## Mn3LiKO6 [C2, no. 5], at 12 GPa
PBE+U results
largest spin moment on one atom: 3.753 μB

## ScInO3 [P6_3/mmc, no. 194]
PBEsol results
lowest optical phonon at the zone centre (negative if imaginary): 69.33 cm⁻¹

## W4S5Se3 [Cm]
PBE+D3(BJ) results
shortest distance from W to its first shell of neighbours: 2.406 Å
longest distance from W to its first shell of neighbours: 2.538 Å

## In6Sb5Bi [P-4m2, no. 115]
r²SCAN results
energy of formation: -0.21 eV/atom

## V2NbWO8 [Cmmm, no. 65]
LDA results
energy of formation: -2.71 eV/atom

## SnZrHfO6 [P3m1, no. 156]
r²SCAN results
volume: 10.9 Å³/atom

## ordered In0.2Ga0.4Al0.4N [R3m, no. 160], -2.4% biaxial strain in the (11-20) plane, other dimensions held
r²SCAN results
mean electron mass: 0.24 m_e

## Ca3ZnO4 [Pm-3m]
LDA results
hole mass (harmonic mean over directions): 0.629 m_e

## Ge7C [P3m1]
GFN1-xTB (tight binding) results
remark: without LO-TO splitting
top optical phonon: 525 cm-1

## Si3C [R3m], -3% uniaxial strain along [0001]
PBEsol results
density of states within about 0.2 eV of the Fermi level: 0.198 states/eV per atom
mean Fermi velocity: 7.081 10⁵ m/s

## zinc tin diphosphide [Pmn2_1, no. 31]
LDA results
energy relative to the I-42d order: 51.06 meV/atom

## gallium monoselenide, two-dimensional crystal
revPBE results
ionization energy: 5.71 eV

## CoIrNiAl [Pmmm]
r²SCAN results
remark: doubtful: it includes the strain energy of another functional's geometry
energy of formation: -0.36 eV/atom

## TiHf2N3 [Immm, no. 71], +3% biaxial strain in the (010) plane
PBEsol results
computed band gap: 0.00 eV

## Al3Hf3C5 [P6_3/mmc, no. 194], +2% biaxial strain in the (0001) plane
optB88-vdW results
density of states within about 0.4 eV of the Fermi level: 0.088 states/eV per atom

## CuRuLa2Sb4 [P-4m2, no. 115], -0.5% biaxial strain in the (100) plane
MACE-MPA-0 (machine-learned potential) results
energy relative to the unstrained cell: 0.359 meV/atom
mean in-plane stress, positive in tension: -0.455 GPa

## PbHgSTe [P4/mmm, no. 123], at 1.5 GPa
PBEsol results
density of states within about 0.2 eV of the Fermi level: 0.341 states/eV per atom

## PbFCl-type BaFCl
r²SCAN results
remark: doubtful
hole mass (harmonic mean over directions): 1.605 m_e

## CuNi3 [P-6m2, no. 187]
r²SCAN results
remark: doubtful: it includes the strain energy of another functional's geometry
energy of formation: 0.05 eV/atom

## ordered BaCd0.5Hg0.5Se2 [Pmn2_1, no. 31]
MACE-MPA-0 (machine-learned potential) results
remark: without LO-TO splitting
top optical phonon: 190 cm-1

## indium sesquitelluride, two-dimensional crystal, on the lattice of Sb2Te3
GLLB-SC results
computed smallest direct gap: 1.470 eV

## BSbO4 [I-4]
LDA results
bulk modulus: 40 GPa

## GeSi2O6 [C222, no. 21], +0.5% uniaxial strain along [001]
PBE results
energy relative to the unstrained cell: 0.079 meV/atom
uniaxial stress, positive in tension: 0.383 GPa

## ReTiS3Se [P3m1, no. 156]
LDA results
remark: doubtful
energy of formation: -0.97 eV/atom

## NiNb3Si4 [Pm, no. 6]
MACE-MPA-0 (machine-learned potential) results
energy of formation: -0.48 eV/atom

## W8Ni3Co [Pm-3m, no. 221]
SevenNet-l3i5 (machine-learned potential) results
energy of formation: 0.66 eV/atom

## Ti3CN2 [P-3m1]
r²SCAN results
computed band gap: 0.00 eV

## cubic barium metastannate
PET-OMAD-S (machine-learned potential) results
volume: 14.0 Å³/atom
experiment: volume = 13.87 Å³/atom (diffraction)

## hedenbergite (FeCaSi2O6), -2.25% uniaxial strain along [001]
WC results
largest spin moment on one atom: 3.404 μB

## MgCuPI [Pmm2, no. 25], at 1 GPa
PBEsol results
density of states within about 0.2 eV of the Fermi level: 0.511 states/eV per atom
mean Fermi velocity: 3.441 10⁵ m/s

## ordered Mg0.5Zn0.5O [R-3m, no. 166]
LDA results
volume: 9.2 Å³/atom

## Ni3PtSi4 [R3, no. 146], -3% biaxial strain in the (0001) plane
PBE results
volume: 12.2 Å³/atom